Simulation summary

HSEsol predicts that the (100) GeN$_2$OSi surface (P2$_1$, monoclinic) (film thickness 14.4 Å) has a calculated E$_g$ of 4.48 eV.
GGA-PBEsol gives TiSiN2O (Cc) a calculated E$_g$ of 2.51 eV.
GGA-PBE predicts that the (110) NbPdY surface (I4mm, tetragonal) (film thickness 9.1 Å) has a calculated E$_g$ of 0.00 eV.
GGA-PBEsol gives ReRu$_3$ (P6$_3$/mmc, hexagonal) a calculated E$_g$ of 0.00 eV.
LDA gives the (010) Fe$_3$Mn surface (C2/m, monoclinic) (film thickness 4.8 Å) (remark: doubtful) a calculated E$_g$ of 0.00 eV.
r²SCAN predicts that the (010) surface of AlNbO4 (Pbcn) (5.6 Å film) has a calculated E$_g$ of 4.34 eV.
HSE06@PBE predicts that the (010) Cd$_2$HgMgSe$_4$ surface (Cm, monoclinic) (film thickness 8.6 Å) has a calculated E$_g$ of 2.20 eV.
LAK gives O$_2$Ru (P4$_2$/mnm, tetragonal) a calculated E$_g$ of 0.00 eV. Experiment gives it a band gap of 0 eV (a metal, no gap).
r²SCAN gives the (11$\bar{2}$0) CGeSiSn surface (P3m1, trigonal) (film thickness 7.5 Å) a calculated E$_g$ of 0.33 eV.
revPBE gives the (110) CO$_3$Sr surface (Pnma, orthorhombic) (film thickness 11.2 Å) a calculated E$_g$ of 3.47 eV.
GGA-PBEsol gives the (110) AlLuNiRe surface (F$\bar{4}$3m, cubic) (film thickness 8.9 Å) a calculated E$_g$ of 0.00 eV.
GGA-PBEsol predicts that the (100) ordered CdS$_{0.8}$Se$_{0.2}$ surface (Imm2, orthorhombic) (film thickness 6.2 Å) has a calculated E$_g$ of 1.69 eV.
LDA gives the (11$\bar{2}$0) ordered In$_{0.4}$Al$_{0.6}$As surface (R3m, rhombohedral) (film thickness 6.2 Å) a calculated E$_g$ of 0.38 eV.
GGA-PBE predicts that CeO$_8$Zr$_3$ (Pm$\bar{3}$m, cubic) has a calculated E$_g$ of 2.05 eV.
HSE06@PBE predicts that wurtzite CdTe (P6$_3$mc, hexagonal) has a calculated E$_g$ of 1.48 eV. When CdTe (P63mc) is measured, the band gap is 1.47 eV (film, UV-Vis absorption).
r²SCAN+D3(BJ) predicts that the (010) ordered In$_{0.25}$Ga$_{0.75}$N surface (Cm, monoclinic) (film thickness 8.2 Å) has a calculated E$_g$ of 1.55 eV. As measured, In0.25Ga0.75N (alloy, P63mc) has a band gap of 2.55 eV (film, 105 nm, 295 K, optical transmission).
PBEsol+D3(BJ) gives the (010) AlAs$_2$Ga$_2$P surface (Imm2, orthorhombic) (film thickness 18.0 Å) a calculated E$_g$ of 0.79 eV.
GGA-PBEsol gives the (010) MoNb surface (Cmmm, orthorhombic) (film thickness 9.1 Å) a calculated E$_g$ of 0.00 eV.
HSE06@PBE predicts that the (11-20) surface of ZnSiN2 (R-3m) (8.5 Å film) has a calculated E$_g$ of 2.60 eV.
WC gives HgSeTeZn (R3m, rhombohedral) a calculated E$_g$ of 0.00 eV.
GW (G0W0@PBE) predicts that Br$_3$Cl$_3$Cs$_2$Sn (Fmm2, orthorhombic) has a calculated E$_g$ of 3.88 eV.
HSE06@PBE gives KO$_3$Ta (R$\bar{3}$, rhombohedral) a calculated E$_g$ of 6.52 eV. In the lab, KO3Ta (perovskite, Pm-3m) shows a band gap of 3.5 eV.
HSE06@PBE predicts that a 2D sheet of FH$_3$O (Pnma, orthorhombic) (layer count 2) has a calculated E$_g$ of 9.12 eV.
HSEsol predicts that AlGaN$_4$Sc$_2$ (P3m1, trigonal) has a calculated E$_g$ of 3.96 eV.